Simulation summary

At the LDA level, cubic ordered Hg$_{0.25}$Zn$_{0.75}$Se (space group P$\bar{4}$3m) (lattice parameters set to HgZn$_3$S$_4$ values) (remark: without LO-TO splitting) shows a maximum zone-center phonon frequency (no LO-TO splitting) of 293 1/cm.
At the PBEsol level, trigonal S5 Te1 Zn6 (space group P3m1) shows a B$_0$ of 71 GPa.
According to PBEsol, hexagonal C1 Sn1 Ti1 Zr1 (space group P6$_3$mc) has a room-temperature resistivity of 16 μΩ cm.
According to rev-vdW-DF2, tetragonal Cd1 Ge1 K2 Se4 (space group I$\bar{4}$) has a theoretical E$_g$^dir of 1.361 eV.
Measurements on BiOBr (P4/nmm) find a volume of 20.64 Å³/atom (diffraction). At the r2SCAN+D3(BJ) level, tetragonal BiOBr (space group P4/nmm) shows a V/N of 21 A^3/atom.
At the r2SCAN+SOC level, cubic Mo7 Ti1 (space group Im$\bar{3}$m) shows a V/N of 16 A^3/atom.
According to LDA, orthorhombic Al3 Rh1 (space group Cmcm) has an electronic density of states near the Fermi level (within about 0.2 eV) of 0.262 states/eV per atom.
At the SevenNet-0 (machine-learned potential) level, trigonal B1 Ba2 Br1 O3 (space group P321) shows an elastic stiffness constant C$_{11}$ of 28.65 GPa, an elastic stiffness constant C$_{12}$ of 46.20 GPa, an elastic stiffness constant C$_{13}$ of 11.24 GPa, an elastic stiffness constant C$_{33}$ of 24.88 GPa, an elastic stiffness constant C$_{44}$ of 5.10 GPa and a highest Γ-point phonon frequency of the simulation cell of 1171 1/cm.
According to HISS, rhombohedral O2 Sn1 V1 (space group R$\bar{3}$m) has a lowest zone-centre optic mode frequency (negative when imaginary) of 63.18 1/cm.
According to AM05, orthorhombic Hf2 Mo1 Tl1 (space group Cmmm) has a theoretical band gap E$_g$ of 0.0 eV.
At the PET-OMat-S (machine-learned potential) level, cubic Al1 Cu1 (space group Pm$\bar{3}$m) ((001) in-plane biaxial strain of +1.6%) shows a lowest zone-centre optic mode frequency (negative when imaginary) of 242.8 1/cm.
According to PBEsol, Mg2PH (space group R-3m) has an electronic density of states near the Fermi level (within about 0.2 eV) of 0.059 states/eV per atom, an elastic stiffness constant C$_{11}$ of 102.1 GPa, an elastic stiffness constant C$_{12}$ of 61.05 GPa, an elastic stiffness constant C$_{13}$ of 60.97 GPa, an elastic stiffness constant C$_{33}$ of 62.31 GPa and an elastic stiffness constant C$_{44}$ of 72.96 GPa.
At the PET-OMAD-S (machine-learned potential) level, orthorhombic H4 K1 Rb2 Tl1 (space group Cmmm) (remark: without LO-TO splitting) shows a maximum zone-center phonon frequency (no LO-TO splitting) of 803 1/cm.
At the PET-OMAD-S (machine-learned potential) level, hexagonal C2 Ge1 Hf4 Zn1 (space group P$\bar{6}$m2) shows a G$_H$ of 79.75 GPa, an isotropic Young's modulus in the Voigt–Reuss–Hill (VRH) scheme of 200.3 GPa, an elastic stiffness constant C$_{11}$ of 255.8 GPa, an elastic stiffness constant C$_{12}$ of 87.73 GPa, an elastic stiffness constant C$_{13}$ of 79.98 GPa and an elastic stiffness constant C$_{33}$ of 227.0 GPa.
According to PBEsol, monoclinic Bi2 La2 P1 Sb1 Y2 (space group P2/m) ((100) in-plane biaxial strain of -2.4%) (remark: without LO-TO splitting) has a maximum zone-center phonon frequency (no LO-TO splitting) of 240 1/cm.
At the PBEsol level, tetragonal Be1 Ga2 N4 Si1 (space group I$\bar{4}$2m) shows a theoretical E$_g$^dir of 3.393 eV.
At the PBEsol level, La6MoO12 (space group R-3) (+1.5% biaxial strain in the (10-10) plane, other dimensions held) (remark: without LO-TO splitting) shows a maximum zone-center phonon frequency (no LO-TO splitting) of 690 1/cm.
According to r2SCAN, monoclinic Au2 Cs1 K2 Rb1 Sb2 (space group Pm) has a theoretical band gap E$_g$ of 1.3 eV.
According to PET-MAD-S 1.6 (machine-learned potential), hexagonal Ag2 Al3 Au1 Zr3 (space group P$\bar{6}$2m) has a lowest zone-centre optic mode frequency (negative when imaginary) of 78.97 1/cm.
At the rVV10 level, trigonal S7 Se1 W3 Zr1 (space group P3m1) shows a formation energy per atom of -0.8 eV atom⁻¹.
At the HSE06 level, rhombohedral Ag1 Cl6 Ta1 (space group R$\bar{3}$) (biaxially strained by +1.5% in the (0001) plane, cell otherwise fixed) shows a theoretical E$_g$^dir of 3.407 eV.
At the HSE06 level, SrPtAgGe2 (space group F222) shows an electronic density of states near the Fermi level (within about 0.4 eV) of 0.374 states/eV per atom and a highest Γ-point phonon frequency of the simulation cell of 200.6 1/cm.
According to r2SCAN, Ti4Pt4Si3Ge (space group P-43m) has an effective mass of electrons of 0.56 m₀.
According to BEEF-vdW, hexagonal Ba1 Ga2 Ni3 (space group P6/mmm) has an electronic density of states near the Fermi level (within about 0.2 eV) of 0.434 states/eV per atom.